Computed values

When PbZn$_{3}$Se$_{3}$Te (space group R3m) is calculated with HSE12, the computed smallest direct gap is 1.405 eV. When SrCaZrPbO₆ (space group R3, #146) (-0.8% uniaxial strain parallel to [11̄00]) is calculated with HSEsol+SOC, the computed smallest direct gap is 4.074 eV. We ran DD-r²SCANH on BeZnGe$_{2}$P$_{2}$As$_{2}$ (space group P1) and found that its computed smallest direct gap is 1.887 eV. We ran HSE06 on CaLu$_{2}$O$_{4}$ (space group Fd-3m) and found that its computed smallest direct gap is 5.545 eV. When Sr$_{2}$LaTaO$_{6}$ (space group C2/m) (on the lattice of Ba2LaTaO6) is calculated with HSE12, the computed smallest direct gap is 5.703 eV. We ran GGA-PBEsol on Ga$_{4}$GeP$_{2}$Se (space group I-42m) and found that its computed smallest direct gap is 0.939 eV. When NaGaAs (space group C2/m) (at 1.5 GPa) is calculated with HSE12, the computed smallest direct gap is 1.322 eV. We ran r²SCAN+D3(BJ)-ATM on Ca$_{2}$LaTaO$_{6}$ (space group R-3) and found that its computed smallest direct gap is 4.545 eV. We ran HSE06 on ordered Si$_{0.5}$Ge$_{0.5}$ (space group R-3m) (+1% biaxial strain in the (11-20) plane) and found that its computed smallest direct gap is 1.324 eV. When BeCdGeS3O (space group P1) is calculated with HSE06, the computed smallest direct gap is 3.118 eV. When ordered Si$_{0.5}$Ge$_{0.125}$Sn$_{0.375}$ (space group P-43m) is calculated with HSE06, the computed smallest direct gap is 1.021 eV, the G$_{H}$ is 46.75 GPa, the aggregate Young's modulus Y (VRH) is 114.3 GPa, the stiffness matrix element C11 is 114.9 GPa, the stiffness matrix element C12 is 45.74 GPa and the stiffness matrix element C44 is 57.18 GPa. When PbS (space group P21/m) (at 6 GPa) is calculated with HSE06, the computed smallest direct gap is 1.122 eV. In the lab, PbS (rocksalt, Fm-3m) at ambient pressure shows a smallest direct gap of 0.41 eV (300 K, direct). When HfSn$_{2}$S$_{6}$ (space group P-31m) is calculated with DD-RSH-CAM, the computed smallest direct gap is 2.005 eV. When Ba$_{3}$Mg$_{3}$AsP$_{2}$H$_{3}$ (space group R3) is calculated with SG4, the computed smallest direct gap is 2.078 eV. We ran DSH on TlKHgTe (space group F-43m) and found that its computed smallest direct gap is 1.736 eV. When GaVO4 (space group Cmcm) is calculated with r²SCAN+D3(BJ), the computed smallest direct gap is 3.616 eV. We ran HSE06 on CoPSe (space group Pmn2$_{1}$) (remark: doubtful) and found that its computed smallest direct gap is 1.821 eV. We ran LDA on PdSnS$_{4}$ (space group C2/m) and found that its computed smallest direct gap is 1.024 eV. When SnBr$_{4}$ (space group P-43m) (on the lattice of SnCl4) is calculated with DD-r²SCANH, the computed smallest direct gap is 4.203 eV. When chalcopyrite MgSiAs2 (space group I-42d) is calculated with SCAN, the computed smallest direct gap is 1.495 eV. Measurements on it find an optical gap of 1.83 eV (at an unstated temperature). When Cs$_{2}$Na$_{2}$HfTe$_{4}$ (space group C222) is calculated with GW (G₀W₀@r²SCAN), the computed smallest direct gap is 3.762 eV. We ran DD-r²SCANH on Y$_{2}$SSe$_{2}$ (space group Immm) (+3% biaxial strain in the (100) plane, other dimensions held) and found that its computed smallest direct gap is 2.847 eV. We ran HSE06 on ordered Cs$_{0.75}$Rb$_{0.25}$Br (space group Cmmm) (+1% uniaxial strain along [001]) and found that its computed smallest direct gap is 5.423 eV. We ran PBEsol+U on baddeleyite-type TiO2 (space group P21/c) and found that its computed smallest direct gap is 2.689 eV. Experiment gives TiO2 (anatase, I41/amd) a smallest direct gap of 3.98 eV (experiment quoted from earlier work).